DFT results

Within rev-vdW-DF2, titanium nitride bromide (No. 166) (+1.5% (0001) biaxial strain) is found to have a harmonic average of the effective mass of holes over crystal directions of 1.304 m_e, a strain-induced change in total energy of 4.657 meV per atom and a ⟨σ_∥⟩ (tension positive) of 3.061 GPa. AlGa3PAs2Sb (No. 1) was studied in DFT-LDA, where its theoretical bandgap equals 0.54 eV. Within DFT (PBEsol), triuranium octoxide (No. 162) ([1-100]–[11-20] shear strain: +1.8%) is found to have an average nearest-neighbor distance ⟨d_NN⟩ of 2.116 Å, a minimum distance from O to its nearest neighbors of 2.065 Å and a distance from oxygen to the furthest atom in its first coordination sphere of 2.665 Å. CaAgSb (No. 187) was studied in PET-MAD-S 1.6 (machine-learned potential), where its formation energy equals -0.76 eV per atom. Within DFT (PBEsol), MgCeCu2 (No. 194) is found to have a cell parameter a of 4.555 Å, a c of 8.290 Å, a mass per unit volume of 6.498 g/cm^3 and an average nearest-neighbor distance ⟨d_NN⟩ of 2.716 Å. Experiment gives MgCeCu2 (P63/mmc) a = 4.657, c = 8.654 Å (polycrystal, X-ray diffraction). Mg2CdHgTe4 (No. 82) (under biaxial strain of +3% in the (001) plane, other dimensions fixed) was studied in TASK, where its theoretical bandgap equals 2.05 eV. Ta3Nb2Rh (No. 123) (+1.5% (001) biaxial strain) was studied in r2SCAN meta-GGA, where its cell parameter a equals 3.316 Å, its c equals 9.569 Å, its mass per unit volume equals 13.12 g/cm^3, its average nearest-neighbor distance ⟨d_NN⟩ equals 2.828 Å, its minimum distance from Nb to its nearest neighbors equals 2.844 Å and its distance from niobium to the furthest atom in its first coordination sphere equals 3.316 Å. Sn8GeSi7 (No. 81) was studied in PET-OMat-S (machine-learned potential), where its shear modulus (VRH average) equals 32.82 GPa, its VRH-averaged elastic modulus E equals 81.33 GPa, its c11 equals 84.86 GPa, its c12 equals 35.78 GPa, its c13 equals 36.46 GPa and its c33 equals 80.55 GPa. Ga3Al2As5 (No. 119) (+2% (001) biaxial strain) was studied in PET-MAD-S 1.6 (machine-learned potential), where its V/N equals 23.3 Å³/atom. Within HSE06 hybrid DFT, HfMoS3Te (No. 156) (lattice parameters set to HfZrS3Te values) (remark: doubtful: the average over energy may be far from the value at the Fermi level itself, and can even change the other way) is found to have a density of states within about 0.2 eV of the Fermi energy of 0.217 states/eV per atom. MoReS4 (No. 187) was studied in r2SCAN+rVV10, where its net magnetic moment μ equals 0.14 μB/atom. silver copper sulfide (No. 63) (-2% (001) biaxial strain) was studied in SevenNet-0 (machine-learned potential), where its lowest zone-center optical phonon frequency (negative if imaginary) equals 33.83 1/cm. Within DFT-LDA, Fe7Al (No. 139) is found to have a V/N of 10.6 Å³/atom. Within EAM (force field), L12-ordered Cu3Ag is found to have a shear modulus (VRH average) of 20.07 GPa, a VRH-averaged elastic modulus E of 56.67 GPa, a c11 of 116.1 GPa, a c12 of 102.9 GPa, a c44 of 40.38 GPa and a Poisson's ratio ν_H in the Hill approximation of 0.412. Within HSE06 hybrid DFT, Co3Si (No. 221) is found to have a V/N of 11.5 Å³/atom. Within SOGGA11, CoPt2Ni9 (No. 164) (+1% (0001) biaxial strain) is found to have a density of states within about 0.4 eV of the Fermi energy of 1.543 states/eV per atom, a near-E_F spin polarization of -54.33 % and a largest on-site spin moment of 1.799 μB. Within DFT (PBEsol), Mn2Pd3 (I4/mmm) (spins parallel) is found to have a density of states within about 0.4 eV of the Fermi energy of 0.580 states/eV per atom, a near-E_F spin polarization of -8.73 % and a largest on-site spin moment of 3.836 μB. As measured, Mn0.80Pd1.20 (alloy, CuAuI type, P4/mmm) has an ordered moment of 4.2 μB (for Mn, 298 K, neutron diffraction). Ba2Ag3Se2Te2 (I4/mmm) was studied in r2SCAN meta-GGA, where its V/N equals 30.2 Å³/atom. TaNbN2 (No. 164) (-0.75% (11-20) biaxial strain) was studied in MS-B86bl, where its V/N equals 10.7 Å³/atom. CrV2CN2 (No. 69) (under biaxial strain of +1% in the (001) plane, other dimensions fixed) was studied in DFT (PBEsol), where its average nearest-neighbor distance ⟨d_NN⟩ equals 1.988 Å, its minimum distance from V to its nearest neighbors equals 1.921 Å and its distance from vanadium to the furthest atom in its first coordination sphere equals 2.197 Å. Within r2SCANh, InGaCdO4 (No. 160) (lattice parameters set to InGaZnO4 values) is found to have a theoretical smallest direct gap of 2.419 eV. Within HSE06 hybrid DFT, Na6O2ClBr (No. 65) is found to have a theoretical bandgap of 3.41 eV. Within DFT (PBEsol), Mg6SnSiNF (F-43m) (-0.8% uniaxial strain along [111]) is found to have a strain-induced change in total energy of 0.368 meV per atom and a stress along the uniaxial loading direction (positive for tension) of -0.854 GPa. Within vdW-DF-cx, AuCu2Sn4 (No. 12) (remark: doubtful: it includes the strain energy of another functional's geometry) is found to have a formation energy of -0.03 eV per atom.